DFT results

Cu2HgSnSSe3 (space group Cm) (-1% uniaxial strain along [001]) was studied in PBEsol, where its energy relative to the unstrained cell equals 0.478 meV/atom and its uniaxial stress, positive in tension equals -0.609 GPa. In2GaAs3 (space group Immm) was studied in LDA, where its density of states within about 0.2 eV of the Fermi level equals 0.568 states/eV per atom. Within HSE06, CuY (space group No. 63) is found to have a transverse speed of sound in a polycrystal of 1.978 km/s and an elastic Debye temperature of 236.0 K. In the lab, CuY (Pnma) shows a Debye temperature of 260 K (calorimetric, calorimetry 2-80 K). Within r2SCAN, Hf2PtGe (space group P21/m) (+1.5% biaxial strain in the (001) plane, other dimensions held) is found to have a mean distance to the nearest neighbour of 2.702 Å, a shortest distance from Ge to its first shell of neighbours of 2.645 Å and a longest distance from Ge to its first shell of neighbours of 3.079 Å. O2Ti (space group No. 141) was studied in AM05, where its energy relative to the P63/mmc structure equals 0.16 meV/atom. Within r²SCAN+rVV10, ordered Mg0.5Hg0.5S0.75Se0.25 (space group No. 166) is found to have a density of states within about 0.2 eV of the Fermi level of 0.152 states/eV per atom. Within PBEsol, 2H-CuGaO2 (space group P63/mmc) (remark: without LO-TO splitting) is found to have a highest zone-center phonon frequency of 749 cm⁻¹. Measurements on CuGaO2 (rhombohedral delafossite, R-3m) find a highest zone-centre phonon of 729 cm⁻¹ (Raman spectroscopy). Cs2F6InRb (space group No. 225) was studied in SOGGA, where its formation energy equals -2.71 eV per atom.